InPbTe₂ (indium lead telluride) (P4/mmm, no. 123) by SevenNet-0 (machine-learned potential) => V/N 33.3 Å³ per atom
PbSn₂Se₃ (lead tin selenide) (Immm, no. 71), biaxial ε_∥ = +0.75%, (001) plane by hybrid DFT (HSE06) => V/N 28.2 Å³ per atom
PtCuO₂ (platinum copper oxide) (P2/m, no. 10) by PBE0 => V/N 12.0 Å³ per atom
Na2HgSnSe4 (I-42m) by SevenNet-l3i5 (machine-learned potential) => V/N 26.6 Å³ per atom
Pd₆Si (palladium silicide) (P4/mmm, no. 123), under an applied pressure of 4 GPa by DFT (r2SCAN) => V/N 14.8 Å³ per atom
MoPd₇ intermetallic (I4/mmm, no. 139), biaxial ε_∥ = -1.5%, (100) plane by PET-MAD-S 1.6 (machine-learned potential) => V/N 14.7 Å³ per atom
Zr₄TiMoN₆ (zirconium titanium molybdenum nitride) (Amm2, no. 38) by DFT (PBEsol) => V/N 11.0 Å³ per atom
CdSn₄Se₅ (cadmium tin selenide) (I4/m, no. 87), biaxial ε_∥ = +1.5%, (001) plane by PET-OMAD-S (machine-learned potential) => V/N 26.2 Å³ per atom
SnC₉Si₂ (P4̄m2, no. 115), ε_[110] = +1.2%, uniaxial by PET-MAD-S 1.6 (machine-learned potential) => V/N 8.6 Å³ per atom
ZnCdTe₂ (zinc cadmium telluride) (P4̄m2, no. 115) by bond-order (force field) => V/N 30.6 Å³ per atom
Li₂TeF₆ (P3̄1m, no. 162), P3̄1m configuration, 67% heteroatomic pairs by DFT (PBEsol) => V/N 11.7 Å³ per atom
BaHgSi (barium mercury silicide) (P6₃/mmc, no. 194) by MACE-MPA-0 (machine-learned potential) => V/N 29.9 Å³ per atom
YTiBr₆ (yttrium titanium bromide) (Fm3̄m, no. 225) by DFT (LDA) => V/N 35.4 Å³ per atom
PtHg₈ intermetallic (I4/mmm, no. 139) by DFT (PBEsol) => V/N 21.0 Å³ per atom
Cd₄S₂SeTe (P3m1, no. 156), ε_[0001] = -2%, uniaxial by Stillinger-Weber (force field) => V/N 27.3 Å³ per atom
Li₂InICl₂ (I4̄2m, no. 121) by rMS-RPBEl => V/N 29.1 Å³ per atom
Ni3Pd3InSn (Pm) by DFT (r2SCAN) => V/N 14.4 Å³ per atom
Yb₄Sb₂O (I4/mmm, no. 139) by MACE-MPA-0 (machine-learned potential) => V/N 24.9 Å³ per atom
Mg₃Cu₃P₄ (magnesium copper phosphide) (P4̄3m, no. 215) by PET-OMat-S (machine-learned potential) => V/N 18.0 Å³ per atom
GeSSe (Pm, no. 6) by r²SCAN+rVV10 => V/N 21.4 Å³ per atom
Y₃Au₂Ag₃ intermetallic (P6̄2m, no. 189), ε_[112̄0] = +3%, uniaxial by DFT (r2SCAN) => V/N 22.9 Å³ per atom
Hf₂MoCo₆Al₃ intermetallic (P4/mmm, no. 123), biaxial ε_∥ = +2.4%, (001) plane by DFT (PBEsol) => V/N 13.3 Å³ per atom
Y₆CdIn₅ intermetallic (Cmmm, no. 65) by DFT (r2SCAN) => V/N 26.4 Å³ per atom
CuTi2Sb3 (P-4m2) by hybrid DFT (HSE06) => V/N 19.6 Å³ per atom; vs lab value: volume 22.18 Å³/atom (diffraction)
AuCuZn₂ intermetallic (Pmmn, no. 59), biaxial ε_∥ = -1.6%, (001) plane by vdW-DF3-opt1 => V/N 13.8 Å³ per atom; vs lab value: unstrained AuCuZn2 (Fm-3m): volume 14.26 Å³/atom (diffraction)
In5Ga3As8 (C2/m) by DFT (PBEsol) => V/N 21.1 Å³ per atom
Pd₄In₃ intermetallic (I4/mmm, no. 139) by MACE-MPA-0 (machine-learned potential) => V/N 18.2 Å³ per atom
Fe₅Pb intermetallic (P3̄m1, no. 164) by PET-OMat-S (machine-learned potential) => V/N 13.7 Å³ per atom
Ti₄Mn₃Rh intermetallic (P4/mmm, no. 123), ε_[110] = -1.5%, uniaxial by DFT (PBEsol) => V/N 13.0 Å³ per atom
CaGaAl intermetallic (P6₃/mmc, no. 194) by DFT (PBEsol) => V/N 21.6 Å³ per atom
V2CuGa (Ama2) by SevenNet-0 (machine-learned potential) => V/N 13.5 Å³ per atom
CF₅NS₂ (P1̄, no. 2) by HSE06+D3 => V/N 15.5 Å³ per atom; vs lab value: volume 15.72 Å³/atom (diffraction)